{"formula": "Li2CoO3", "sg": "C2/m, #12", "xc": "r2SCAN+U", "maximum local magnetic moment [μB]": 0.93, "μ_0M [T]": 0.00, "energy by which FM order is favored over the best competing order [meV per magnetic atom]": -5}
{"formula": "GeTeS", "sg": "I212121, #24", "xc": "DD-r2SCANH with spin-orbit coupling", "DD-r²SCANH direct–fundamental gap difference E_g,dir − E_g [eV]": 0.01}
{"formula": "antifluorite K2PtCl6", "sg": "Fm-3m", "xc": "r2SCAN+rVV10", "mean atomic volume [Å^3/atom]": 25.0, "expt.": "volume = 25.78 Å³/atom (295 K, diffraction)"}
{"formula": "BaI4", "sg": "P21, #4", "xc": "r2SCAN+rVV10", "ΔH_f [eV/atom]": -1.23}